Calculated properties

At the DFT (r2SCAN) level, Heusler LiAg2In (No. 225) shows a calculated Eg of 0.00 eV.
According to hybrid DFT (HSE06), lead zinc tungstate (Pb2ZnWO6) (No. 31) has a calculated Eg of 3.66 eV.
According to r2SCAN+U, lanthanum titanium trioxide (LaTiO3) (No. 167) has a calculated Eg of 1.09 eV. Experiment gives LaTiO3 (orthorhombic perovskite, Pbnm, Pnma) a band gap of 0.2 eV.
According to HSEsol, KMgInSb2 (P2/m) has a calculated Eg of 0.66 eV.
At the hybrid DFT (HSE06) level, NaMnSe2 (No. 156) shows a calculated Eg of 0.00 eV.
At the hybrid DFT (HSE06) level, La4O4S3 (No. 38) shows a calculated Eg of 3.34 eV.
At the DD-r2SCANH with spin-orbit coupling level, chalcopyrite magnesium silicon arsenide shows a calculated Eg of 2.00 eV. Measurements on it find a band gap of 1.83 eV.
At the evGW0 level, thallium mononitrate (TlNO3) (No. 144) shows a calculated Eg of 6.35 eV.
At the hybrid DFT (HSE06) level, RbScO2 (No. 166) shows a calculated Eg of 4.92 eV.
According to hybrid DFT (HSE06), BaCuTeF (No. 129) has a calculated Eg of 2.00 eV. When it is measured, the band gap is 2.3 eV (298 K, bulk sample).
According to DFT (r2SCAN), lithium barium orthophosphate (LiBaPO4) (No. 159) has a calculated Eg of 5.24 eV.
According to an optimally tuned hybrid with spin-orbit coupling, matlockite-type bismuth(III) oxybromide has a calculated Eg of 3.42 eV. As measured, it has an optical gap of 2.63 eV (powder, undoped solvothermal microspheres).
According to r2SCAN+U, Na2Pb4V2O9 (C2) has a calculated Eg of 0.73 eV.
At the r2SCANh level, Li4CuAlSe4 (P-42m) shows a calculated Eg of 2.82 eV.
At the r2SCANh level, SrAlGeH (P-3m1) shows a calculated Eg of 0.93 eV.
According to hybrid DFT (HSE06), CsHg5Cl11 (No. 12) has a calculated Eg of 3.93 eV.
At the r2SCAN+rVV10 level, Y2Bi2Th3O12 (I4/mmm) shows a calculated Eg of 0.11 eV.
According to r2SCAN+rVV10, KNiAsO4 (No. 148) has a calculated Eg of 2.99 eV.
According to hybrid DFT (HSE06), LiYCoH5 (No. 129) has a calculated Eg of 1.13 eV.
According to hybrid DFT (HSE06), Ba4Bi2O (No. 122) has a calculated Eg of 0.34 eV.
According to DFT (PBE), Ca4Ni3B4N4 (No. 111) has a calculated Eg of 0.00 eV.
According to optB86b-vdW, CdI2-type zirconium(IV) selenide has a calculated Eg of 0.19 eV. Experiment gives it a band gap of 1.1 eV (1T).
According to r2SCAN+rVV10, CsNaSnAs2 (No. 119) has a calculated Eg of 0.07 eV.
According to hybrid DFT (HSE06), Rh4Sn3Sb6Se3 (No. 146) has a calculated Eg of 0.42 eV.
At the hybrid DFT (HSE06) level, NaCuO (No. 139) shows a calculated Eg of 2.64 eV.
At the DD-r2SCANH with spin-orbit coupling level, Ba3AsAt3 (No. 47) shows a calculated Eg of 2.30 eV.
At the hybrid DFT (HSE06) level, TlInO2 (No. 166) shows a calculated Eg of 1.35 eV.
According to hybrid DFT (HSE06), SrIn2Se4 (No. 97) has a calculated Eg of 2.63 eV.
According to DFT (r2SCAN), potassium triiodide (KI3) (No. 123) has a calculated Eg of 0.95 eV.
According to hybrid DFT (HSE06), Li5Ca2Zr3N7 (R3m) has a calculated Eg of 1.01 eV.
At the HSE06+D3 level, BaPbI2F2 (No. 129) shows a calculated Eg of 2.90 eV.
According to DFT (PBE), BeB2 (F-43m) has a calculated Eg of 0.99 eV.